According to PBE0@PBE, a freestanding sheet of GaAlTe2 (ε_biax = -0.8% in plane) has a theoretical energy gap of 3.11 eV.

At the GLLB-SC level, a freestanding sheet of Sn3S4Se2 shows a theoretical energy gap of 1.98 eV.

According to r2SCAN+D3(BJ), Li2NF (P-6m2, no. 187) (at 15 gigapascals) has a theoretical energy gap of 0.00 eV.

According to DFT-LDA, AsTe (Fm-3m) has a theoretical energy gap of 0.00 eV.

At the HSE06@PBE level, AgAlSeTe (Cc, no. 9) (biaxial ε∥ = -3.6%, (001) plane) shows a theoretical energy gap of 2.00 eV.

At the r2SCAN+SOC level, rutile-type IrO2 (-2% uniaxial deformation along [110]) shows a theoretical energy gap of 0.00 eV. Experimentally, unstrained IrO2 (rutile, P42/mnm) has a band gap of 0 eV (metallic, no gap).

According to DFT (PBE), Ag3Cu3Sb2 (Pmm2, no. 25) has a theoretical energy gap of 0.00 eV.

According to r2SCAN0, B3P2Sb (Imm2, no. 44) has a theoretical energy gap of 2.00 eV.

According to HSE06@PBE, RbBe2BO3F2 (R32) (on the lattice of CsBe2BO3F2) has a theoretical energy gap of 7.44 eV. Experimentally, unstrained RbBe2BO3F2 (R32) has an optical gap of 8.18 eV (UV absorption edge).

At the r2SCAN+SOC level, Pt2Pd2GeSi (Cm) (+2.4% uniaxial strain along [010]) shows a theoretical energy gap of 0.00 eV.

According to DFT-LDA, Pt3Cd3Ge2 (Pmm2, no. 25) has a theoretical energy gap of 0.00 eV.

According to vdW-DF-cx, wurtzite MgTe has a theoretical energy gap of 2.48 eV. In the lab, MgTe (P63mc) shows a band gap of 3.49 eV (β, wurtzite, direct).

According to PBE0, InGa2As3 (P3m1, no. 156) (biaxial ε∥ = +1.6%, (10-10) plane) (remark: doubtful: the step to a band edge, which was taken from another method's bands, may not hold here) has a theoretical energy gap of 0.92 eV.

At the HSE06@PBE level, tetragonal ZrO2 shows a theoretical energy gap of 6.10 eV. In experiments on it, the band gap is 5.8 eV (tetragonal).

According to HSE06@PBE, Be3MgO4 (Pm, no. 6) has a theoretical energy gap of 7.41 eV.

According to DFT (PBE), GeSi7 (P-43m, no. 215) (biaxial ε∥ = -3.6%, (001) plane) (remark: doubtful: the gap is so narrow that the bands may be crossed or inverted) has a theoretical energy gap of 0.10 eV.

At the DFT (PBE) level, HfSi2N4 (R3m) (-3% biaxial strain in the (11-20) plane) shows a theoretical energy gap of 2.05 eV.

At the HSE06 hybrid DFT level, GeSiO4 (Cmmm, no. 65) shows a theoretical energy gap of 4.95 eV.

According to HSE06 hybrid DFT, ScAl3O6 (P-3m1, no. 164) (biaxial ε∥ = -3%, (0001) plane) has a theoretical energy gap of 5.88 eV.

According to PBE+D3(BJ), W4S7Se (Cm) has a theoretical energy gap of 0.87 eV.

At the GLLB-SC level, CdMgSTe (R3m, no. 160) ((10-10) in-plane biaxial strain of +3%, no out-of-plane cell relaxation) shows a theoretical energy gap of 1.75 eV.

According to DFT (PBEsol), NiCo2Si (Fm-3m, no. 225) has a theoretical energy gap of 0.00 eV.

At the HSE06@PBE level, In2AlAsSb2 (Imm2, no. 44) (at 3 gigapascals) shows a theoretical energy gap of 0.84 eV.

At the DFT (PBEsol) level, WRe3B8 (Imm2, no. 44) (biaxial ε∥ = -1.2%, (001) plane) shows a theoretical energy gap of 0.00 eV.